Computed values

Q: What does DFT-r2SCAN give for ThRh5As2 [Immm]?
A: The theoretical bandgap energy is 0.00 eV.

Q: What does r²SCAN+U give for AuTaO4 [P-1]?
A: The bulk modulus K is 117 GPa.

Q: What does DFT-r2SCAN give for KTb2CuSe4 [Cmcm]?
A: The enthalpy of formation is -1.77 eV/atom.

Q: What does DFT-r2SCAN give for a (10-14)-oriented 9R lithium surface?
A: The work function φ is 3.15 eV.
In experiments on Li (Im-3m), the work function is 2.9 eV.

Q: What does DFT-r2SCAN give for Nb5CuSn3 [P63/mcm]?
A: The modulus of elasticity in shear is 91 GPa and the modulus of elasticity is 231 GPa.

Q: What does Meep, on r²SCAN give for ordered Zr0.75Ti0.25N [R-3m]?
A: The wire-grid polarizer extinction ratio at 365 nm is 3.4 dB and the transmittance of the wire-grid polariser at a wavelength of 365 nm is 63 %.

Task: estimate the full matrix elements in PBEsol, on HSE06's bands result for CaIn2P2 [P63/mmc].
Answer: electron mobility calculated with full electron–phonon matrix elements 350 cm2/V·s and full-matrix-element hole mobility 330 cm2/V·s

Q: What does DFT-r2SCAN give for Sr4RuPd [C2/c]?
A: The enthalpy of formation is -0.04 eV/atom.

Q: What does Meep, on r²SCAN+rVV10 give for FeTa4S8 [P63/mmc]?
A: The wire-grid polarizer extinction ratio at 365 nm is 22.4 dB and the transmittance of the wire-grid polariser at a wavelength of 365 nm is 69 %.

Q: What does r²SCAN+rVV10 give for CuIn2AsS2 [I-4m2] (remark: without scattering by electrons)?
A: The a-axis lattice thermal conductivity at room temperature (r2SCAN, phonon BTE) is 7.34 W m⁻¹ K⁻¹, the BTE-calculated b-direction phonon thermal conductivity κ_ph at room temperature in r2SCAN is 7.34 W m⁻¹ K⁻¹, the lattice thermal conductivity κ_L in the c direction at room temperature from the phonon BTE with the r2SCAN functional is 4.61 W m⁻¹ K⁻¹, the Tr(κ_L)/3 of the isotopically pure material at room temperature (BTE, r2SCAN functional) is 6.44 W m⁻¹ K⁻¹ and the lattice thermal conductivity along the most conductive direction at room temperature (BTE, r2SCAN) is 7.34 W m⁻¹ K⁻¹.

Q: What does DFT-PBEsol give for Nd2Co3Al9 [Cmcm] (remark: 4f moments left out)?
A: The total magnetic moment per atom is 0.00 Bohr magnetons per atom.

Task: estimate the r²SCAN, with independent particles result for LuHgIn [P-62m].
Answer: imaginary part of the film's refractive index at 365 nm 3.53 and index of refraction of the film at 365 nm 2.13

Q: What does HSEsol give for Mg3Se2S [P-3m1]?
A: The theoretical minimum direct band gap is 3.71 eV, the ρ_calc is 3.82 g/cm³ and the formation energy ΔE_cp relative to the most competing phases is 11 meV per atom.

Task: estimate the DFT-r2SCAN result for InSn3 [I4/mmm].
Answer: total magnetic moment per atom 0.00 Bohr magnetons per atom

Task: estimate the DFT-r2SCAN result for HgCdSeS [R3m].
Answer: enthalpy of formation -0.49 eV/atom

Task: estimate the r²SCAN+rVV10 result for Li2B2S5 [C2/c].
Answer: modulus of elasticity in shear 44 GPa and modulus of elasticity 106 GPa

Q: What does DFT-r2SCAN give for K2Ni5Si4 [C2/m]?
A: The total magnetic moment per atom is 0.00 Bohr magnetons per atom.

Task: estimate the a thermal average over PBEsol's bands (fitted to HSE06's) result for Rb5ErO4 [Pmmn].
Answer: HSE06 conductivity effective mass of electrons 0.469 m_0

Q: What does r²SCAN+rVV10 give for a (11-1)-oriented Tl5Hg2Te5 surface [C2/m]?
A: The work function φ is 4.61 eV.

Q: What does DFT-r2SCAN give for a (110)-oriented FeZn7 surface [Fm-3m]?
A: The work function φ is 4.29 eV.

Task: estimate the r²SCAN, for the best-conducting or the mean polarisation result for PrIr3Al2 [P6/mmm] (remark: above a zero of ε1 at 4.61 eV that is too damped to count).
Answer: lowest plasmon energy ħω_p (highest-conductivity or averaged polarization) 17.01 eV

Q: What does DFT-r2SCAN give for Ti2GaC MAX phase [P63/mmc]?
A: The fraction of the positive contribution to thermal expansion canceled by modes with negative Grüneisen parameters at room temperature (r2SCAN) is 0.00 % and the r2SCAN full-QHA average linear CTE at room temperature is 7.5 ×10⁻⁶ K⁻¹.

Task: estimate the DFT-r2SCAN result for Fe5Ni2 [I4/mmm].
Answer: maximum atomic magnetic moment μ_max 2.90 μB, magnetic polarization J 2.21 T, absolute spin polarisation at the Fermi level 57 % and magnetic energy difference ΔE = E_other − E_FM (lowest-energy other order) 35 meV per magnetic atom

Q: What does DFT-r2SCAN give for La4O [Pm-3m]?
A: The bulk modulus K is 47 GPa.

Task: estimate the r²SCAN+rVV10 result for Y3Mg2Zn9 [Immm].
Answer: bulk modulus K 77 GPa

Task: estimate the DFT-HSE06 result for pyrochlore scandium pyrogermanate.
Answer: theoretical minimum direct band gap 5.71 eV

Task: estimate the r²SCAN+rVV10 result for BiIn3Te2 [I4/mmm] (remark: without scattering by electrons; metallic, and in good metals electrons carry most of the heat; the lattice part leaves out scattering by electrons, so may be too high).
Answer: Wiedemann–Franz estimate of the electron thermal conductivity in r2SCAN at room temperature 30.00 W m⁻¹ K⁻¹, a-axis lattice thermal conductivity at room temperature (r2SCAN, phonon BTE) 2.82 W m⁻¹ K⁻¹, BTE-calculated b-direction phonon thermal conductivity κ_ph at room temperature in r2SCAN 2.82 W m⁻¹ K⁻¹, lattice thermal conductivity κ_L in the c direction at room temperature from the phonon BTE with the r2SCAN functional 1.10 W m⁻¹ K⁻¹, Tr(κ_L)/3 of the isotopically pure material at room temperature (BTE, r2SCAN functional) 2.25 W m⁻¹ K⁻¹ and lattice thermal conductivity along the most conductive direction at room temperature (BTE, r2SCAN) 2.82 W m⁻¹ K⁻¹

Task: estimate the r²SCANh result for AgCrO4 [P-1].
Answer: theoretical minimum direct band gap 1.49 eV, bandgap calculated with spin–orbit coupling (SOC) 1.48 eV, ρ_calc 4.39 g/cm³ and formation energy ΔE_cp relative to the most competing phases 88 meV per atom

Task: estimate the r²SCAN+rVV10 result for LiLa(CO3)2 [C2/c].
Answer: volume per atom 11.2 Å³ per atom

Q: What does r²SCAN+U with the gap of HSE06, with independent particles give for SrCu3Mn4O12 [Im-3]?
A: The imaginary part of the film's refractive index at 193 nm is 1.70 and the index of refraction of the film at 193 nm is 1.57.

Q: What does DFT-r2SCAN give for the (332) surface of Zr2Ge [I4/mcm]?
A: The surface energy γ is 1.99 J/m².

Q: What does r²SCAN+rVV10 give for Dy2TeSe2 [Immm]?
A: The highest AO figure of merit for longitudinal acoustic waves is 91.79 10⁻¹⁵ s³/kg, the maximum Brillouin figure of merit n⁷p²/(ρv) is 1920.9 10⁻⁹ m² s/kg, the dn_avg/dP is 35.29 10⁻³ per GPa and the maximum stress-optic coefficient is 25.73 per TPa.